DFT results

| Formula | Space group | Case | Theory | Remark | Result | expt. |
|---|---|---|---|---|---|---|
| SnSi5C6 | P31m | - | DFT (PBEsol) | - | volume 11.1 Å^3/atom | - |
| orthorhombic PdSi | - | - | DFT-LDA | - | volume 14.3 Å^3/atom | volume 14.65 Å³/atom (diffraction) |
| ordered CdGe0.5Si0.5O3 | R3 | uniaxial [0001] strain of +2.4% | r2SCAN meta-GGA | - | avg. transverse strain εT -0.461 % | - |
| PbTiO2Te | P4/mmm | - | SCAN | doubtful: it includes the strain energy of another functional's geometry | heat of formation -1.43 eV/atom | - |
| AgAu3O2 | R-3m | -1.5% isotropic strain within the (0001) plane | DFT (PBEsol) | - | lowest q = 0 optical phonon frequency ν_opt (minus sign if imaginary) 65.73 1/cm | - |
| NaGaSi2O6 | C2/c | +1.5% uniaxial strain along [100] | PET-OMAD-S (machine-learned potential) | - | strain energy 1.123 meV per atom; uniaxial stress (tension positive) 2.264 GPa | - |
| ordered Cd0.2Hg0.8S | I-4m2 | - | r2SCAN meta-GGA | - | C44 22.90 GPa; VRH Poisson's ratio 0.383; polycrystalline longitudinal sound velocity 3.385 km s⁻¹; polycrystalline transverse sound velocity 1.476 km s⁻¹; Debye temperature from elastic constants 167.8 K | - |
| ReNCl4 | I4 | - | r2SCAN+rVV10 | - | calculated band gap 1.09 eV | - |
| Tl2Pb2CrO6 | I4/mmm | - | DFT (PBE) | - | volume 15.4 Å^3/atom | - |
| LiAg3Cl4 | C2/m | - | MACE-MPA-0 (machine-learned potential) | without LO-TO splitting | ω_max(Γ) 204 1/cm | - |
| CH | P-3m1 | +1.5% [11-20]/[1-100] shear strain | GW (G₀W₀@PBE) | - | calculated band gap 5.66 eV | - |
| GeSi5 | Imm2 | uniaxial [001] strain of +3% | CHGNet 0.3.0 (machine-learned potential) | - | strain energy 2.731 meV per atom; uniaxial stress (tension positive) 1.387 GPa | - |